At the DFT (r2SCAN) level, FeB-type BTi shows an a-axis length of 6.104 Å, a b-axis length of 3.047 Å, a c lattice constant of 4.556 Å, a ρ_calc of 4.599 g/cc, an average nearest-neighbour interatomic distance of 2.080 Å and a min. Ti–1NN distance of 2.349 Å. When it is measured, a = 6.14, b = 3.06, c = 4.57 Å (polycrystal, Debye-Scherrer X-ray powder diffraction, on the paper's own axes) and the density is 4.5 g/cm³.
At the r²SCAN+D3(BJ) level, ordered SnS0.5Se1.5 (No. 8) (Cm-type order, 50% pairs of dissimilar atoms) shows an a-axis length of 11.12 Å, a b-axis length of 6.597 Å, a c lattice constant of 6.345 Å, a ρ_calc of 4.368 g/cc and an average nearest-neighbour interatomic distance of 2.488 Å.
According to DFT (r2SCAN), calcium zinc antimonide (Ca2ZnSb2) (No. 12) (-1% equibiaxial strain in (010)) has an a-axis length of 12.15 Å, a b-axis length of 4.405 Å, a c lattice constant of 11.70 Å, a ρ_calc of 4.782 g/cc, an average nearest-neighbour interatomic distance of 2.861 Å and a min. Zn–1NN distance of 2.681 Å.
At the DFT (r2SCAN) level, PtAgF6 (R-3) (started as R-3) shows an a-axis length of 5.066 Å, a c lattice constant of 14.68 Å, a ρ_calc of 6.365 g/cc, an average nearest-neighbour interatomic distance of 1.977 Å and a shortest interatomic distance involving Pt of 1.935 Å.
At the DFT (r2SCAN) level, cesium thallium tantalum chloride (CsTlTaCl6) (No. 156) shows an a-axis length of 7.109 Å, a c lattice constant of 5.996 Å, a ρ_calc of 4.625 g/cc, an average nearest-neighbour interatomic distance of 2.628 Å, a min. Tl–1NN distance of 3.248 Å and a longest Tl bond length in the first coordination shell of 3.565 Å.
According to DFT-PBEsol, In3Ga3PSb5 (Pmm2) has an a-axis length of 5.515 Å, a b-axis length of 5.565 Å, a c lattice constant of 9.277 Å, a ρ_calc of 6.960 g/cc and an average nearest-neighbour interatomic distance of 2.846 Å.
At the DFT (r2SCAN) level, PtAuAg2 (R-3m) (+1.2% uniaxial strain along [0001]) shows an a-axis length of 2.831 Å, a c lattice constant of 28.98 Å, a ρ_calc of 15.05 g/cc, an average nearest-neighbour interatomic distance of 2.831 Å, a min. Ag–1NN distance of 2.831 Å and a longest Ag bond length in the first coordination shell of 2.962 Å.
At the DFT-PBEsol level, barium iron rhodium oxide (BaFeRhO6) (No. 149) (remark: doubtful) shows an a-axis length of 5.074 Å, a c lattice constant of 5.545 Å, a ρ_calc of 5.267 g/cc, an average nearest-neighbour interatomic distance of 1.931 Å, a min. O–1NN distance of 1.831 Å and a longest O bond length in the first coordination shell of 1.928 Å.
At the HSE06+D3 level, COS (No. 160) shows an a-axis length of 6.356 Å, a c lattice constant of 5.884 Å, a ρ_calc of 1.454 g/cc and an average nearest-neighbour interatomic distance of 1.290 Å. As measured, it has a = 6.21, c = 5.87 Å (F0_2, below 135 K).
At the DFT (r2SCAN) level, W2Pt4Ni3 (C2/m) (-2.4% uniaxial strain along [100]) shows an a-axis length of 8.405 Å, a b-axis length of 3.832 Å, a c lattice constant of 7.987 Å, a ρ_calc of 17.97 g/cc, an average nearest-neighbour interatomic distance of 2.583 Å and a min. Pt–1NN distance of 2.560 Å.
According to DFT (r2SCAN), Co2CuAl4 intermetallic (No. 139) has an a-axis length of 2.758 Å, a c lattice constant of 24.42 Å, a ρ_calc of 5.173 g/cc and an average nearest-neighbour interatomic distance of 2.507 Å.
At the DFT-PBE level, TiTaFe4 intermetallic (No. 156) shows an a-axis length of 4.768 Å and a c lattice constant of 7.819 Å.
According to DFT-PBEsol, Cu2GeS4Sr (No. 121) has an a-axis length of 6.209 Å, a c lattice constant of 8.232 Å, a ρ_calc of 4.349 g/cc and an average nearest-neighbour interatomic distance of 2.342 Å. Experimentally, Cu2GeS4Sr (trigonal) has a density of 4 g/cm³ (experimental density).
At the DFT (r2SCAN) level, WMoRu5Ag intermetallic (No. 38) shows an a-axis length of 4.383 Å, a b-axis length of 5.536 Å, a c lattice constant of 9.481 Å, a ρ_calc of 12.89 g/cc, an average nearest-neighbour interatomic distance of 2.678 Å and a min. Ru–1NN distance of 2.643 Å.
At the DFT (r2SCAN) level, C2Nb2SiTa2 (No. 160) shows an a-axis length of 3.116 Å, a c lattice constant of 35.06 Å, a ρ_calc of 10.14 g/cc, an average nearest-neighbour interatomic distance of 2.264 Å, a min. C–1NN distance of 2.171 Å and a longest C bond length in the first coordination shell of 2.194 Å.
According to DFT (r2SCAN), tin zirconium oxide (SnZrO3) (No. 99) has an a-axis length of 4.081 Å, a c lattice constant of 4.347 Å, a ρ_calc of 5.916 g/cc, an average nearest-neighbour interatomic distance of 2.097 Å, a min. Sn–1NN distance of 2.428 Å and a longest Sn bond length in the first coordination shell of 2.428 Å.
According to r²SCAN+D3(BJ), PtS4Se2Sn2 (No. 12) has an a-axis length of 13.06 Å, a b-axis length of 3.684 Å, a c lattice constant of 8.846 Å, a ρ_calc of 5.814 g/cc, an average nearest-neighbour interatomic distance of 2.483 Å and a β (conventional cell) of 105.4 degrees.
According to HSE06+D3, C8H6Te2 (No. 14) (external pressure of 2 GPa) has an a-axis length of 9.420 Å, a b-axis length of 5.637 Å, a c lattice constant of 7.791 Å, a ρ_calc of 3.068 g/cc, an average nearest-neighbour interatomic distance of 1.238 Å and a min. H–1NN distance of 1.078 Å.
At the DFT (r2SCAN) level, ordered Ta0.25Nb0.75W0.5Mo1.5 (No. 71) shows an a-axis length of 4.549 Å, a b-axis length of 8.995 Å, a c lattice constant of 9.611 Å, a ρ_calc of 11.85 g/cc, an average nearest-neighbour interatomic distance of 2.748 Å and a min. Nb–1NN distance of 2.746 Å.
According to DFT (r2SCAN), lead zirconium titanium oxide (Pb3ZrTi2O9) (No. 123) (external pressure of 6 GPa) has an a-axis length of 3.993 Å, a c lattice constant of 11.86 Å, a ρ_calc of 8.364 g/cc, an average nearest-neighbour interatomic distance of 2.117 Å, a min. Zr–1NN distance of 1.996 Å and a longest Zr bond length in the first coordination shell of 2.108 Å.
According to r²SCAN+rVV10, STeTi (No. 10) has an a-axis length of 6.221 Å, a b-axis length of 3.491 Å, a c lattice constant of 6.505 Å, a ρ_calc of 4.903 g/cc, an average nearest-neighbour interatomic distance of 2.536 Å and a β (conventional cell) of 95.67 degrees.
At the DFT (r2SCAN) level, CdS4Sc2 thiospinel shows an a-axis length of 10.79 Å, a ρ_calc of 3.500 g/cc and an average nearest-neighbour interatomic distance of 2.545 Å. Experiment gives it a = 10.726 Å (experimental value from ICSD).
According to DFT (r2SCAN), scandium titanium phosphide (Sc8TiP6) (No. 148) (external pressure of 1.5 GPa) has an a-axis length of 6.391 Å, a c lattice constant of 25.16 Å, a ρ_calc of 3.321 g/cc, an average nearest-neighbour interatomic distance of 2.544 Å and an average distance from the Ti site to its 6 nearest neighbors of 2.553 Å.
At the DFT-PBEsol level, Co6SbSi (No. 123) shows an a-axis length of 3.556 Å, a c lattice constant of 7.028 Å, a ρ_calc of 9.409 g/cc, an average nearest-neighbour interatomic distance of 2.433 Å, a min. Si–1NN distance of 2.406 Å and a longest Si bond length in the first coordination shell of 2.514 Å.